First-principles data

Calculations on MgCu4In [F-43m] with r2SCAN yield a lattice constant a of 6.9857 Å. In experiments on it, a = 7.059 Å (diffraction). With r2SCAN, we obtain for MnP-type WP (c > a > b) a lattice constant a of 5.737 Å, a lattice parameter b of 3.265 Å and a c-axis lattice parameter of 6.208 Å. When WP (Pnma) is measured, a = 5.722, b = 3.243, c = 6.211 Å (MnP-type orthorhombic, 300 K, Pnma setting, powder X-ray diffraction, on the paper's own axes).